First-principles data

Formula  Space group  System  observed  Method  Remark  Result
Sr3Al3TaSi2O14  P321  electrons  -  r2SCAN+SOC  The electrons are so heavy that they may hop rather than move in bands, which the calculation assumes  Seebeck coefficient at 600 K and a carrier concentration of 1e+18 cm⁻³ -790 uV/K; Seebeck coefficient at 600 K and a carrier concentration of 1e+19 cm⁻³ -592 uV/K; Seebeck coefficient at 600 K and a carrier concentration of 1e+20 cm⁻³ -392 uV/K; Seebeck coefficient at 600 K and a carrier concentration of 1e+21 cm⁻³ -185 uV/K
CuInS3Sr  P2_1/m  holes  -  r2SCAN+SOC  The undoped crystal's own electrons and holes change the coefficient by 10 μV/K or more up to 10¹⁸ per cm³ at 900 K, and the second set's often at heavier doping and lower temperature too. Those values hang on the gap, and on giving electrons and holes the same relaxation time. r2SCAN usually makes a gap too narrow. HSE06 gives these bands a gap of 1.67 eV  Seebeck coefficient at 600 K and a carrier concentration of 1e+18 cm⁻³ 679 uV/K; Seebeck coefficient at 600 K and a carrier concentration of 1e+19 cm⁻³ 481 uV/K; Seebeck coefficient at 600 K and a carrier concentration of 1e+20 cm⁻³ 281 uV/K; Seebeck coefficient at 600 K and a carrier concentration of 1e+21 cm⁻³ 65 uV/K
27R-CSi  -  -  -  r²SCAN  -  largest electro-optic tensor element rij 0.32 pm/V; (n³r)_max 5.45 pm/V; largest n³r divided by the dielectric constant along the field 0.55 pm/V
Ca2CdP2  Cmc2_1  -  -  r²SCAN  -  highest LO frequency of the IR-active modes 341 cm-1
clinoenstatite (MgSiO3)  P21/c  -  refractive index = 1.654 (clinoenstatite, at 589 nm), size of the birefringence = 0.009 (clinoenstatite, single crystal, at 589 nm); MgSiO3 (Pbca): electronic permittivity = 2.69 (along b, 60 K, polarised infrared reflectance)  r²SCAN  -  high-frequency dielectric constant 2.73; ionic dielectric constant ε_ion 4.18; refraction index 1.65; n_max − n_min 0.010; reflectance in the transparent region below the gap 0.061; electronic dipole polarizability 4.54 Å³ per formula unit
CoNiO6Y2  P2_1/c  at 300 K  -  r2SCAN+U  -  intragrain lattice thermal conductivity along a for a grain size of 100 nm 4.8 W/m·K; intragrain lattice thermal conductivity along b for a grain size of 100 nm 4.8 W/m·K; intragranular κ_lat along the c axis (grain size 100 nm) 5.4 W/m·K
N2NbO2Ta  C2/m  -  -  HSE06  -  high-frequency dielectric constant 6.60; refraction index 2.57; n_max − n_min 0.249; reflectance in the transparent region below the gap 0.193; electronic dipole polarizability 12.6 Å³ per formula unit
CoSO4  Pnma  -  -  r2SCAN+U  -  calculated Eg 3.80 eV
delta1-LiO4PZn  -  -  -  r²SCAN  -  second-order elastic constant C44 38.3 GPa; second-order elastic constant C55 38.4 GPa; second-order elastic constant C66 23.8 GPa
Er(SeO3)Cl  Pnma  at 600 K  -  r²SCAN  -  lattice thermal conductivity 1.2 W/m·K; κL (isotopically pure) 1.2 W/m·K; phonon thermal conductivity κph in grains of size 100 nm 1.1 W/m·K; lattice contribution to the thermal diffusivity 0.57 mm²/s; volumetric heat capacity at constant volume 2.14 MJ/(m³ K); anharmonic phonon linewidth as a percentage of phonon frequency (weighted by heat capacity) 6.6
CaCo2F6  P-31m  at 300 K  -  r2SCAN+U  -  Λ_median of heat-carrying phonons 18 nm; median heat-carrier speed 2.6 km/s; median lifetime of the phonons responsible for heat conduction 6.0 ps
AlMgS4Ti  Imma  -  -  r²SCAN  has imaginary modes; may be too low, without LO-TO splitting  highest phonon frequency ω_max 418 cm-1
CrF5Rb2  Pnma  -  -  r2SCAN+U  -  square root of the per-axis mean-square displacement (MSD) of Rb at 298 K 0.127 Å; square root of the per-axis mean-square displacement (MSD) of Cr at 298 K 0.088 Å; square root of the per-axis mean-square displacement (MSD) of F at 298 K 0.130 Å
CrMoO3  R-3  -  -  r2SCAN+U  -  closest Cr–O contact distance 1.97 Å; closest Mo–O contact distance 2.11 Å
Al2MoO6  P4_2/mnm  at 300 K  -  r²SCAN  -  intragrain lattice thermal conductivity along a for a grain size of 100 nm 8.2 W/m·K; intragrain lattice thermal conductivity along b for a grain size of 100 nm 8.2 W/m·K; intragranular κ_lat along the c axis (grain size 100 nm) 6.3 W/m·K
Bi2Se7Sn4  C2/m  -  -  r2SCAN+SOC  The undoped crystal's own electrons and holes change the coefficient by 10 μV/K or more up to 10²⁰ per cm³ at 300 K, up to 10²⁰ at 600 K and up to 10²¹ at 900 K, and the second set's often at heavier doping and lower temperature too. Those values, of which some even have their sign reversed, hang on the overlap, and on giving electrons and holes the same relaxation time. r2SCAN can close a real gap. HSE06 gives these bands no gap  intrinsic thermopower along the third most conductive direction at room temperature 42 uV/K; intrinsic thermopower along the third most conductive direction at 600 K 35 uV/K; intrinsic thermopower along the third most conductive direction at 900 K 39 uV/K